First-principles data

Ta-Co-Al compound TaCo2Al in Fm-3m, #225 / r2SCAN / near-Fermi-level density of states (DOS, window half-width ≈ 0.4 eV) 0.227 states/eV per atom / electron spin polarization in an energy window around EF 97.21 % / highest spin moment of any atom 1.158 μB; vs measured: ordered moment = 0.75 μB (for Co)
thortveitite (scandium pyrosilicate) in C2/m, #12, substitutional lanthanum on the scandium site, 1 out of 6 / r2SCAN / calculated largest energy gap near the Fermi level 5.090 eV / calculated HOMO-LUMO energy gap ΔEHL 5.090 eV
Zr-Nb-Pd compound Zr4NbPd3 in P4/mmm, #123, (110) slab, 9.6-Å-thick slab / r2SCAN / mean NN distance 2.764 Å / film thickness measured between the outermost atomic centers 7.622 Å / separation of the closest pair of atoms 2.721 Å
Sc2Co7NiAl2 in Cmm2, close pair / PBEsol / near-Fermi-level density of states (DOS, window half-width ≈ 0.4 eV) 1.175 states/eV per atom / electron spin polarization in an energy window around EF -37.51 % / net spin magnetic moment per cell 10.52 μB / highest spin moment of any atom 0.944 μB / energy of the pair relative to the two isolated defects -0.024 eV
monoclinic iron(III) arsenate, (010) slab, 12.2-Å-thick slab / r2SCAN (remark: not the ground state) / mean NN distance 1.732 Å / film thickness measured between the outermost atomic centers 11.05 Å / separation of the closest pair of atoms 1.672 Å
delta-Al3Ni2, substitutional zirconium on the aluminum site (6-fold site), 1 out of 18 / WC / near-Fermi-level density of states (DOS, window half-width ≈ 0.4 eV) 0.311 states/eV per atom
potassium strontium rhodium hydride (KSrRhH6) in F-43m, #216, (110) slab, 10.8-Å-thick slab / r2SCAN / valence band maximum below the vacuum level 5.14 eV
ZnGeO3 in Pnma, P substituting for Zn, 12.5% P / r2SCAN / cell parameter a 5.187 Å / b lattice parameter 7.360 Å / unit-cell parameter c 5.021 Å / avg. dopant–NN distance (4 neighbors) 1.938 Å / lattice volume change on a per-atom basis 3.389 %
Ti-Ag compound Ti2Ag in I4/mmm, #139, substitutional cadmium on the titanium site, with 5.56% cadmium / HSE06 / near-Fermi-level density of states (DOS, window half-width ≈ 0.4 eV) 0.431 states/eV per atom
Ta-Nb-W-Mo compound TaNb2W4Mo in Pmmm, #47, substitutional titanium on the niobium site, 1 out of 8 / HISS / near-Fermi-level density of states (DOS, window half-width ≈ 0.4 eV) 0.515 states/eV per atom
M-yttrium orthotantalate in C2/c, #15 / PBEsol / formation energy from the elements -3.37 eV atom⁻¹; vs measured: formation enthalpy = -2067 kJ/mol (powder, 298 K, oxide melt solution calorimetry)
Ti-Ir-Cu-Al compound TiIrCuAl6 in P4mm, #99, neutral titanium antisite on the iridium site, 36 atoms per supercell / BLYP / near-Fermi-level density of states (DOS, window half-width ≈ 0.4 eV) 0.483 states/eV per atom
GeS (germanium(II) sulfide), substitutional nitrogen on the sulfur site in a sheet, with 11.1% nitrogen / PBEsol (remark: doubtful: a missing or small moment may come from starting with too little spin, or none) / near-Fermi-level density of states (DOS, window half-width ≈ 0.4 eV) 0.236 states/eV per atom
Co-Pt-Pd compound CoPt2Pd in P4/mmm, #123 / PBEsol / near-Fermi-level density of states (DOS, window half-width ≈ 0.4 eV) 1.161 states/eV per atom / electron spin polarization in an energy window around EF -23.13 % / highest spin moment of any atom 2.012 μB
WO3 in P-421m / DD-RSH-CAM / calculated largest energy gap near the Fermi level 3.350 eV / calculated HOMO-LUMO energy gap ΔEHL 3.350 eV; vs measured: WO3 (P21/c): band gap = 2.7 eV
tin platinum selenide (Sn4PtSe10) in P-3m1, #164, neutral selenium self-interstitial, 45 atoms per supercell / HSE06 (remark: doubtful: the cells may differ in a second way, such as a distortion that only some of them made, so their differences needn't come from the stated change) / calculated HOMO-LUMO energy gap ΔEHL 0.000 eV